First-principles data

DFT-HSE06 gives GeSb2SeTe3 in R3m, No. 160 a computed energy band gap of 0.49 eV.
DFT-PBE predicts that MgN2Zr(10-10) in R-3m, No. 166 (4.7 Å film) has a computed energy band gap of 0.30 eV.
In the lab, SSr (Fm-3m) shows a band gap of 4.3 eV (rock salt, indirect). DFT-PBEsol gives rock-salt SSr in Fm-3m, No. 225 a computed energy band gap of 2.28 eV.
Experiment gives Al0.5In0.5N (alloy, wurtzite, P63mc) an optical gap of 2.56 eV (film, sputtered on sapphire, degenerate n-type 10^20-10^21 cm-3, Burstein-Moss shifted). rSCAN gives InAlN2 in R3m a computed energy band gap of 1.25 eV.
HSE06@PBE predicts that AlIn5N6(10-10) in P31m, No. 157 (15.6 Å film) has a computed energy band gap of 1.35 eV.
Measurements on Mo0.5W0.5Se2 (monolayer, P63/mmc) find an optical gap of 1.65 eV (monolayer, 12 K, photoluminescence). optB88-vdW predicts that a sheet of WMoSe4 in Pmma (1 layer) has a computed energy band gap of 1.59 eV.
Measurements on bulk MgO (Fm-3m) find a band gap of 7.8 eV (direct). HSEsol gives MgO(001) in Pm-3n, No. 223 (6.6 Å film) a computed energy band gap of 1.61 eV.
In the lab, Ga0.5In0.5P (alloy, F-43m) shows a band gap of 1.9 eV (298 K, direct, random alloy (disordered Ga/In)). GLLB-SC gives InGaP2 in Pmn21 a computed energy band gap of 1.99 eV.
DFT-PBEsol gives O6SSeSn4 in R3m, No. 160 a computed energy band gap of 1.63 eV.
HSE06@PBE gives a freestanding sheet of S3SeW2 in Pm, No. 6 (1 layer) a computed energy band gap of 2.36 eV.
HSEsol gives BaBrPYb in R3m, No. 160 (remark: 4f levels left out) a computed energy band gap of 2.00 eV.
HSE03 gives a freestanding sheet of Se2SnZn in R3m, No. 160 (2 layers) a computed energy band gap of 0.86 eV.
As measured, SSeSn (alloy, P-3m1) has a band gap of 1.59 eV (nanostructure, diffuse reflectance). PBEsol+D3(BJ) predicts that SSeSn in P6_3mc, No. 186 has a computed energy band gap of 0.51 eV.
DFT-PBE gives TlGa3Al4 in R-3m a computed energy band gap of 0.00 eV.
HSE06@PBE gives AsGa3P2(100) in I-4m2, No. 119 (3.9 Å film) a computed energy band gap of 2.53 eV.
In the lab, MoSSe (P3m1) shows a band gap of 1.96 eV (film, 1 layer, 13 K, scanning tunnelling spectroscopy). vdW-DF-cx predicts that MoSSe in P-3m1 has a computed energy band gap of 0.28 eV.